Computed values

We ran r²SCAN on NiCoO2 (space group R-3m) (+2.4% biaxial strain in the (0001) plane) (remark: without LO-TO splitting) and found that its highest-frequency Γ mode without LO–TO splitting is 746 cm⁻¹.
When Ba4AsBiO (space group I4mm, No. 107) is calculated with r²SCAN (remark: without LO-TO splitting), the highest-frequency Γ mode without LO–TO splitting is 270 cm⁻¹.
When B2 PdAl (space group Pm-3m, No. 221) (+2.4% biaxial strain parallel to (001), zero out-of-plane strain) is calculated with HISS (remark: without LO-TO splitting), the highest-frequency Γ mode without LO–TO splitting is 204 cm⁻¹.
We ran GGA-PBEsol on K3Cd2Cl7 (space group I4/mmm, No. 139) (at the lattice parameters of Rb3Cd2Cl7) (remark: without LO-TO splitting) and found that its highest-frequency Γ mode without LO–TO splitting is 244 cm⁻¹.
When Cd3ZnSTe3 (space group R3m) (+3% biaxial strain in the (11-20) plane, other dimensions held) is calculated with r²SCAN (remark: without LO-TO splitting), the highest-frequency Γ mode without LO–TO splitting is 248 cm⁻¹.
When Ti2PdIn (space group P4/mmm, No. 123) is calculated with GGA-PBEsol (remark: without LO-TO splitting), the highest-frequency Γ mode without LO–TO splitting is 284 cm⁻¹.
We ran MACE-MPA-0 (machine-learned potential) on Y2NiAg (space group Amm2) (+6.75% shear strain between [001] and [100]) (remark: without LO-TO splitting) and found that its highest-frequency Γ mode without LO–TO splitting is 168 cm⁻¹.
We ran GGA-PBEsol on Al5P3As2 (space group R3m, No. 160) (-1.2% isotropic strain within the (0001) plane) (remark: without LO-TO splitting) and found that its highest-frequency Γ mode without LO–TO splitting is 465 cm⁻¹.
We ran GGA-PBEsol on Ta5VC3 (space group P3m1, No. 156) (remark: without LO-TO splitting) and found that its highest-frequency Γ mode without LO–TO splitting is 676 cm⁻¹.
We ran r2SCAN+rVV10 on Sn3TiS2Se3 (space group P3m1) (remark: without LO-TO splitting) and found that its highest-frequency Γ mode without LO–TO splitting is 345 cm⁻¹.
We ran r²SCAN on ZrTe2 (space group P21/m) (remark: without LO-TO splitting) and found that its highest-frequency Γ mode without LO–TO splitting is 201 cm⁻¹.
Experiment gives unstrained NiWO4 (monoclinic wolframite, P2/c) a highest zone-centre phonon of 892 cm⁻¹ (single crystal, 300 K, polarized Raman scattering). When wolframite NiWO4 (-1.5% isotropic strain within the (100) plane) is calculated with HSE (remark: not the ground state; without LO-TO splitting), the highest-frequency Γ mode without LO–TO splitting is 921 cm⁻¹.
We ran HSE on BaTiAs2 (space group P6_3/mmc, No. 194) (+1.2% isotropic strain within the (0001) plane) (remark: without LO-TO splitting) and found that its highest-frequency Γ mode without LO–TO splitting is 264 cm⁻¹.
When V2Pt3Zn (space group P4/mmm) is calculated with r²SCAN (remark: without LO-TO splitting), the highest-frequency Γ mode without LO–TO splitting is 306 cm⁻¹.
When CoPdAg2In (space group P3m1, No. 156) (+0.8% isotropic strain within the (0001) plane) is calculated with MACE-MPA-0 (machine-learned potential) (remark: without LO-TO splitting), the highest-frequency Γ mode without LO–TO splitting is 184 cm⁻¹.
When SrPdCuGe2 (space group I-4m2) is calculated with HSE (remark: without LO-TO splitting), the highest-frequency Γ mode without LO–TO splitting is 198 cm⁻¹.